First-principles data

| compound | symmetry | method | B0 [GPa] | experiment |
|---|---|---|---|---|
| CoNdSi | P4/nmm | DFT-PBEsol | 74 | - |
| WLiAsO6 | P42nm | DFT-r2SCAN | 172 | - |
| Zn3Pt | I4/mmm | r²SCAN+rVV10 | 158 | - |
| NaMg2AlTe4 | Pc | r²SCAN+rVV10 | 34 | - |
| H8Si12C4O23F2 | P1 | DFT-r2SCAN | 29 | - |
| ZrCe2O6 | C2/c | DFT-r2SCAN | 139 | - |
| HgCdOSe | Pca21 | DFT-r2SCAN | 61 | - |
| CuMgSiPN4 | I-4 | DFT-r2SCAN | 203 | - |
| CaBa2H6 | Pnma | r²SCAN+rVV10 | 36 | - |
| MgSO4 | I41/amd | DFT-r2SCAN | 100 | MgSO4 (Cmcm): bulk modulus = 64.11 GPa (neutron powder diffraction to 6.4 GPa at room temperature) |
| NaZr8In4Al2N4 | Pmm2 | DFT-PBEsol | 66 | - |
| In2La3KTe3 | P3m1 | r²SCAN+rVV10 | 40 | - |
| low-temperature orthorhombic NiLa2O4 | - | r²SCAN+U+rVV10 | 146 | - |
| BaCs2SiO4 | Cmce | DFT-r2SCAN | 44 | - |
| Ta10Te5Se13 | Cm | r²SCAN+rVV10 | 64 | - |
| Ga3TlAs4 | I-42m | DFT-r2SCAN | 64 | - |
| BiAsO3 | P21/c | DFT-r2SCAN | 29 | - |
| InAgSr4Te2O12 | P-1 | DFT-r2SCAN | 126 | - |
| SrRhGe3 | I4mm | DFT-r2SCAN | 90 | - |
| HfCs2I4Cl2 | C2/m | r²SCAN+rVV10 | 13 | - |
| Na2TiN2 | C2/c | DFT-r2SCAN | 69 | - |
| K2HF | R-3m | DFT-r2SCAN | 23 | - |
| TaInMg2O6 | R3 | DFT-PBEsol | 161 | - |
| Ga2In2Ti7B8 | Pmn21 | DFT-PBEsol | 163 | - |